* OsRuB4 (Pmm2), (110) surface, 9.7 Å film: vdW-DF work function 5.3 eV
* TiAl2 (Cmmm), (100) surface, 3.9 Å film: DFT-PBE work function 4.2 eV
* fcc titanium, (001) surface, slab thickness = 4.1 Å: DFT-PBE work function 4.0 eV [experiment: Ti (P63/mmc): work function = 4.3 eV (typical literature value)]
* Ta₄N₅ (I4/m, tetragonal), (001) surface, slab thickness = 6.4 Å: DFT (r2SCAN) work function 2.7 eV
* VMoN₂ (P6̄m2, hexagonal), (112̄0) surface, slab thickness = 4.2 Å: DFT (LDA) work function 4.4 eV
* GaSe, Br substituting for Se in a sheet, 1 in 18: DFT-PBEsol (remark: doubtful) work function 3.9 eV
* Ni₂AgSn (Fm3̄m, cubic), (110) surface, slab thickness = 6.5 Å: DFT-PBEsol work function 4.8 eV
* Nb₂CrMnP₂ (Pmn2₁, orthorhombic), (100) surface, slab thickness = 7.0 Å: AM05 work function 3.8 eV
* CuSn₄ (Ccce, orthorhombic), (110) surface, slab thickness = 11.1 Å: DFT-PBEsol work function 4.2 eV
* PbGe₃ (P3m1, trigonal), (112̄0) surface, slab thickness = 10.5 Å: PBE+D3 work function 4.4 eV
* BaCuNiAs2 (I-4m2), (100) surface, 4.2 Å film: DFT (LDA) work function 4.7 eV
* HfSeTe (P3m1), sheet, 3 layers: PBE+D3(BJ) (remark: doubtful) work function 4.9 eV
* bismuth, (112̄0)-oriented film, approx. thickness 14 Å, Ge instead of the outermost Bi: DFT (r2SCAN) (remark: doubtful) work function 4.6 eV
* fluorite-type CoSi2 (Fm-3m), (111) surface, 6.2 Å film: DFT-PBE work function 5.2 eV [experiment: CoSi2 (Fm-3m): work function = 4.4 eV]
* TiPtSe₂Te₂, Te-site Sb (Sb_Te) (next to 3 Ti) in a sheet, substitution level 1/8: DFT-PBEsol (remark: doubtful) work function 4.9 eV
* AlNbTe₄, two-dimensional structure: DFT (r2SCAN) work function 5.0 eV
* PtNiSi₂ (Pmn2₁, orthorhombic), (100) surface, slab thickness = 5.2 Å: DFT-PBE work function 4.7 eV
* SrGaAl (P6̄m2, hexagonal), (112̄0) surface, slab thickness = 8.7 Å: DFT (LDA) work function 3.3 eV
* hcp ruthenium metal, (0001) surface, slab thickness = 8.5 Å: DFT-PBEsol work function 5.2 eV [experiment: work function = 5.4 eV ((0001) face)]
* Sb2SeTe2, P substituting for Se in a sheet, 1 in 7: MS2 (remark: doubtful) work function 5.0 eV
* ordered YAlGe₀.₅Si₀.₅ (Amm2, orthorhombic), (010) surface, slab thickness = 6.0 Å: DFT-PBE work function 3.2 eV
* indium, (001)-oriented film, around 11 Å in thickness: DFT-PBE work function 4.0 eV
* B20 NiSi (P213), (110) surface, 9.5 Å film: DFT (r2SCAN) work function 4.8 eV [experiment: NiSi (Pnma): work function = 4.84 eV (approximate value)]
* IrPdSi₂ (Pmn2₁, orthorhombic), (100) surface, slab thickness = 3.5 Å: DFT (LDA) work function 4.8 eV
* TaNb₂P₃ (Cc, monoclinic), (010) surface, slab thickness = 7.0 Å: WC work function 4.0 eV
* PdAs2, (001) film, about 9 Å thick, with Bi for the outermost As: DFT (r2SCAN) work function 4.4 eV
* ordered Hf₀.₅Zr₀.₅Se₂, neutral Zr vacancy defect (Vac_Zr) in a sheet, 24 atoms per supercell: DFT-PBEsol work function 6.0 eV
* MnZnO₂ (P6̄m2, hexagonal), (112̄0) surface, slab thickness = 3.6 Å: WC (remark: not the ground state) work function 3.2 eV
* Hf₃ZrTi₂N₆ (C2/m, monoclinic), (100) surface, slab thickness = 4.7 Å: DFT-PBEsol work function 3.4 eV
* CSi₂ (Imma, orthorhombic), (110) surface, slab thickness = 7.6 Å: DFT-PBE work function 4.5 eV
* rock-salt scandium antimonide (Fm3̄m, cubic), (001) surface, slab thickness = 11.8 Å: RPBE work function 4.2 eV
* HfTeS₂ (P2₁/m, monoclinic), two-dimensional structure, 2L: RPBE work function 4.5 eV